First-principles data

Q: What does HSE06 hybrid DFT give for ordered LiHgP0.5Sb0.5 (R3m)?
A: The enthalpy of formation is -0.32 eV per atom.

Q: What does HSE06+BSE give for LaYV2O8 (I-4) (remark: doubtful)?
A: The lowest direct exciton binding energy is 1.213 eV, the energy of the lowest optically active exciton is 3.794 eV and the 589 nm refractive index with excitonic contributions included is 2.268.

Q: What does PET-OMAD-S (machine-learned potential) give for ordered AlP0.5As0.25Sb0.25 (Amm2) (biaxial ε_∥ = -1.5%, (001) plane)?
A: The mean atomic volume is 22.7 Å^3/atom.

Q: What does HSE06+D3(BJ) give for HfNbSn2S4Se4 (P-1)?
A: The enthalpy of formation is -0.86 eV per atom.

Q: What does r2SCAN meta-GGA give for Rb2GaH5 (I4mm)?
A: The mean atomic volume is 18.2 Å^3/atom.

Q: What does r2SCAN meta-GGA give for K2NaZnF6 (I4/m) (remark: doubtful)?
A: The enthalpy of formation is -2.63 eV per atom.

Task: estimate the r2SCAN meta-GGA result for K2LuInO4 (P2/m).
Answer: static dielectric constant κ 11.7

Task: estimate the r2SCAN meta-GGA result for SrNiZnGa (R3m) (remark: without LO-TO splitting).
Answer: highest Γ-point phonon frequency 232 1/cm

Q: What does PET-OMAD-S (machine-learned potential) give for K3Cu3P2 (R-3m)?
A: The G_H is 12.22 GPa, the polycrystalline Young's modulus (Hill) is 32.02 GPa, the second-order elastic constant C11 is 46.32 GPa, the second-order elastic constant C12 is 13.58 GPa, the second-order elastic constant C13 is 20.60 GPa and the second-order elastic constant C33 is 53.91 GPa.

Task: estimate the GGA-PBEsol result for Ti6Si2P (P-62m) (lattice fixed to that of Ti6Ga2P).
Answer: density of states N(E) averaged over approximately E_F ± 0.2 eV 0.529 states/eV per atom

Q: What does v2-sregTM give for CoAl2Cu (P4/mmm)?
A: The net magnetic moment μ is 0.15 Bohr magnetons per atom.

Task: estimate the GFN1-xTB (tight binding) result for Ga6N5As (P31m).
Answer: second-order elastic constant C44 37.68 GPa, Hill-averaged Poisson ratio 0.268, theoretical Vickers hardness (H_v, empirical model) 6.971 GPa, longitudinal wave speed c_L in a polycrystal 5.176 km/s, S-wave velocity of the polycrystalline material 2.915 km/s and θ_D from elastic constants 397.3 K

Task: estimate the r2SCAN+rVV10 result for W4Se5STe2 (Cm).
Answer: mean atomic volume 21.7 Å^3/atom

Task: estimate the r2SCAN meta-GGA result for Ti2AuC (P63/mmc).
Answer: volumetric mass density 9.139 g/cm3, ⟨d_NN⟩ 2.302 Å, unit-cell edge length a 3.061 Å, unit cell dimension c 13.64 Å and average Ti-site bond length (3 nearest neighbors) 2.117 Å

Task: estimate the r2SCAN meta-GGA result for LaIrPt (Imma).
Answer: mean atomic volume 19.4 Å^3/atom

Task: estimate the HSE06+D3(BJ) result for YAsSe4 (P-1) (at a pressure of 0.5 GPa) (remark: without LO-TO splitting).
Answer: highest Γ-point phonon frequency 333 1/cm

Task: estimate the MACE-MPA-0 (machine-learned potential) result for CaYCuAg (F-43m).
Answer: longitudinal wave speed c_L in a polycrystal 3.972 km/s, S-wave velocity of the polycrystalline material 2.191 km/s and θ_D from elastic constants 254.4 K

Q: What does PET-OMat-S (machine-learned potential) give for ordered CdS0.25Se0.75 (Pm) (biaxial ε_∥ = +0.8%, (001) plane)?
A: The E_strain is 0.840 meV per atom and the average in-plane stress (tensile positive) is 0.565 GPa.

Task: estimate the GGA-PBEsol result for Y3ScS8 (P1).
Answer: static dielectric constant κ 13.0

Experiment gives MgZn2O3 (alloy, P63mc) a band gap of 3.99 eV (film, optical transmission).
Task: estimate the DD-RSH-CAM result for MgZn2O3 (I-4m2) (at a pressure of 6 GPa).
Answer: theoretical bandgap energy 4.88 eV

Q: What does Stillinger-Weber (force field) give for ordered HgS0.75Te0.25 (P-4m2)?
A: The lowest zone-center optical phonon frequency (negative if imaginary) is 43.37 1/cm.

Q: What does GGA-PBEsol give for Na2La4Ta2S11O (P1) (at 4.5 GPa)?
A: The theoretical bandgap energy is 1.10 eV.

Task: estimate the WC result for Cu3TaSe2Te2 (Cmm2).
Answer: theoretical minimum direct band gap 1.648 eV

Q: What does DD-RSH-CAM+SOC give for ordered GaSe0.5S0.5 (R3m) (under uniaxial strain of +1% in the [1-100] direction, other dimensions fixed)?
A: The theoretical bandgap energy is 2.23 eV.

Q: What does PET-OMAD-S (machine-learned potential) give for GaAl2N3 (P-3m1) ([0001], [1-100] shear strain component = +2.4%)?
A: The κ_l,avg (300 K) is 16.46 W/(m·K), the lattice thermal conductivity perpendicular to the c axis at 300 K is 17.28 W/(m·K), the c-axis lattice thermal conductivity at 300 K is 14.82 W/(m·K) and the directionally averaged lattice thermal conductivity at 300 K without isotope scattering is 16.56 W/(m·K).

Q: What does GGA-PBEsol give for ZrS2 (zirconium disulfide) (P2_1/m)?
A: The mean atomic volume is 19.6 Å^3/atom.

Task: estimate the DFT-LDA result for CsCa4P2As (P4/mmm) (remark: doubtful: it includes the strain energy of another functional's geometry).
Answer: enthalpy of formation -0.92 eV per atom

Task: estimate the GGA-PBEsol result for NbCu2 (I4/mmm).
Answer: density of states N(E) averaged over approximately E_F ± 0.2 eV 0.693 states/eV per atom, mean carrier speed at the Fermi energy 5.843 10⁵ m/s, G_H 60.77 GPa, polycrystalline Young's modulus (Hill) 163.3 GPa, second-order elastic constant C11 241.5 GPa and second-order elastic constant C12 134.9 GPa

Task: estimate the r2SCAN0 result for ordered Ba0.2Sr0.8O (C2/m).
Answer: theoretical bandgap energy 5.41 eV

Q: What does r2SCAN+rVV10 give for Ta3VC4 (Pm-3m)?
A: The density of states N(E) averaged over approximately E_F ± 0.4 eV is 0.433 states/eV per atom.

Task: estimate the DFT-LDA result for BaSr2CaSe4 (Cmmm).
Answer: mean atomic volume 29.0 Å^3/atom

Task: estimate the r2SCAN meta-GGA result for Heusler MgNi2In (Fm-3m).
Answer: lowest zone-center optical phonon frequency (negative if imaginary) 138.8 1/cm